Calculated properties

Formula & Symmetry & Case & Method & Remark & Result & measured \\
\hline
HfSiO4 & F-43m & on the lattice of GeSiO4 & mBJ & - & calculated bandgap energy 9.4 eV & unstrained HfSiO4 (amorphous): band gap 6.0 eV \\
TiSi & Cmmm & - & r2SCAN & - & average volume per atom 14 Å^3/atom & - \\
MnVAs2Br2 & Pm & - & LDA & doubtful & enthalpy of formation -0.4 eV/atom & - \\
tetragonal YOCl & - & (110) biaxial strain, ε$_∥$ = +4.5%, ε$_⊥$ = 0 & PET-OMat-S+D3(BJ) (machine-learned potential) & - & strain energy per atom 35.92 meV atom⁻¹; average in-plane stress (σ$_{xx}$ + σ$_{yy}$)/2 (tensile > 0) 6.660 GPa & - \\
L12 Pt3In & Pm-3m & - & LDA & - & average volume per atom 16 Å^3/atom & volume 15.86 Å³/atom (diffraction) \\
PbCl2 & - & sheet & PET-OMAD-S (machine-learned potential) & - & mean 2D Young's modulus 14.04 N/m & - \\
ZnMgNF & P-6m2 & - & PBEsol & - & average volume per atom 12 Å^3/atom & - \\
Pt3TeSSe4 & Cm & under an applied pressure of 2 GPa & rev-vdW-DF2 & - & average volume per atom 20 Å^3/atom & - \\
TiCaO$_3$ & P4mm & - & SCAN & - & calculated min. direct gap 3.193 eV & TiCaO3 (orthorhombic perovskite, Pnma): smallest direct gap 3.5 eV (Gamma-Gamma, approximate) \\
FeCo2Ni & P4/mmm & -2% uniaxial strain along [100] & PET-OMat-S (machine-learned potential) & - & average volume per atom 11 Å^3/atom & - \\
Ti$_2$HfBa$_3$O$_9$ & Cmmm & - & MACE-MPA-0+D3(BJ) (machine-learned potential) & - & minimum optical phonon frequency ω$_{min}$ at the Γ point (imaginary modes negative) -259.2 1/cm & - \\
Co$_{12}$W$_2$TaTi & Amm2 & - & PBEsol & - & enthalpy of formation -0.2 eV/atom & - \\
MgCd2ZnS4 & P3m1 & - & PBEsol & - & average volume per atom 23 Å^3/atom & - \\
W$_2$NaK$_3$O$_6$ & P-3 & - & r2SCAN & - & mass density 4.104 g/cm³; nearest-neighbor distance averaged over all atoms 2.092 Å; lattice constant a 6.265 Å; c-axis length 7.190 Å; ⟨d$_{NN}$⟩ (W site, 3-fold coordination) 1.786 Å & - \\
FeNi & P-6m2 & +4.5% [1-100]/[0001] shear strain & EAM (force field) & - & strain energy per atom 2.460 meV atom⁻¹; shear component of the stress tensor 1.439 GPa & - \\
CuGaW2O8 & P2 & - & r2SCAN & - & calculated min. direct gap 0.666 eV & - \\
PbCsI$_3$ & Amm2 & - & PBEsol & - & relative energy E$_{rel}$ (reference: Pm-3m structure) -26.98 meV atom⁻¹ & - \\
Ni$_2$CoMn & Pmmm & [010] axis strained by +1.5%, remaining dimensions unchanged & PBE & - & nearest-neighbor distance averaged over all atoms 2.486 Å; minimum distance from Co to its nearest neighbors 2.525 Å; maximum first-shell Co–neighbour separation r$_{max}$ 2.556 Å & - \\
HfZrCl8 & P2 & - & LDA & doubtful: it includes the strain energy of another functional's geometry & enthalpy of formation -2.0 eV/atom & - \\
SnGeSi$_4$ & Cm & - & MACE-MPA-0 (machine-learned potential) & without LO-TO splitting & highest-frequency Γ mode without LO–TO splitting 415 1/cm & - \\
willemite-II Si$_3$N$_4$ & I-43d & - & PBE & - & Voigt–Reuss–Hill shear modulus 149.4 GPa; modulus of elasticity (Hill average) 374.2 GPa; relative energy E$_{rel}$ (reference: P63/m structure) 99.50 meV atom⁻¹; Poisson's ratio (Voigt–Reuss–Hill average) 0.253; theoretical Vickers hardness (H$_v$, empirical model) 22.56 GPa & Si3N4 (phase not stated): shear modulus 123 GPa, Poisson's ratio 0.23 (ceramic, 298 K, sintered with Y2O3 sintering aid), Vickers hardness 1500 kgf/mm², or 14.71 GPa (298 K, HV1); Si3N4 (β (hexagonal), P63/m): Young's modulus 290 GPa \\
GaB$_3$N$_2$Sb$_2$ & Pmm2 & - & WC & - & electronic DOS in a window of about ±0.2 eV centered on the Fermi energy 0.098 states/eV per atom & - \\
Mg$_2$SiO$_4$ & P6$_3$mc & - & MACE-MPA-0 (machine-learned potential) & - & relative energy E$_{rel}$ (reference: I4/mmm structure) 76.57 meV atom⁻¹ & - \\
Pb$_4$S$_2$SeTe & P3m1 & - & LDA & - & minimum optical phonon frequency ω$_{min}$ at the Γ point (imaginary modes negative) 22.15 1/cm & - \\